{"compound": "Pb₄CGe₃", "space_group": "P4̄m2", "method": "HSEsol", "theoretical band-gap energy [eV]": 0.00}
{"compound": "BaTaBiO6", "space_group": "P312", "method": "PBEsol+U", "theoretical band-gap energy [eV]": 1.41}
{"compound": "SrYSi₄", "space_group": "I4̄m2", "method": "HSE06", "theoretical band-gap energy [eV]": 0.00}
{"compound": "Cs₄ZnP₂", "space_group": "R3̄m", "system": "+1.6% biaxial strain in the (0001) plane", "method": "HISS+SOC", "theoretical band-gap energy [eV]": 1.63}
{"compound": "In₄NAs₂Sb", "space_group": "I4̄2m", "system": "at 0.5 GPa", "method": "PBEsol", "theoretical band-gap energy [eV]": 0.00}
{"compound": "orthorhombic tungsten phosphide", "system": "+2% uniaxial strain along [100]", "method": "HSE06", "theoretical band-gap energy [eV]": 0.00, "measured": "unstrained WP (Pnma): band gap 0 eV (a metal, no gap)"}
{"compound": "CdPbSSe", "space_group": "P-6m2", "method": "B1WC", "theoretical band-gap energy [eV]": 1.17}
{"compound": "HfZrTiS₆", "space_group": "Cm", "system": "-1.2% uniaxial strain along [010]", "method": "HSE06+D3(BJ)", "theoretical band-gap energy [eV]": 1.27}
{"compound": "Ga3BP3Sb", "space_group": "Amm2", "system": "on the lattice of Al3BP3Sb", "method": "PBEsol", "theoretical band-gap energy [eV]": 0.73}
{"compound": "Ba4S3O", "space_group": "C2/m", "system": "on the lattice of Ra4S3O", "method": "vdW-DF-cx", "theoretical band-gap energy [eV]": 2.01}
{"compound": "LuIn2Ga2N5", "space_group": "Imm2", "method": "B1WC", "theoretical band-gap energy [eV]": 1.53}
{"compound": "ZrTeHCl", "space_group": "R3m", "method": "LDA", "theoretical band-gap energy [eV]": 1.49}
{"compound": "BaBiAsO₆", "space_group": "P312", "method": "PBEsol", "theoretical band-gap energy [eV]": 1.74}
{"compound": "Tl₂SrPb₂Se₄", "space_group": "C2/m", "system": "on the lattice of Cs2SrPb2Se4", "method": "HSE06", "theoretical band-gap energy [eV]": 1.85}
{"compound": "Sr3PbSe4", "space_group": "Pmmm", "method": "r2SCAN0", "theoretical band-gap energy [eV]": 3.58}
{"compound": "Nb₃WMo₄", "space_group": "P4/mmm", "method": "HISS", "theoretical band-gap energy [eV]": 0.00}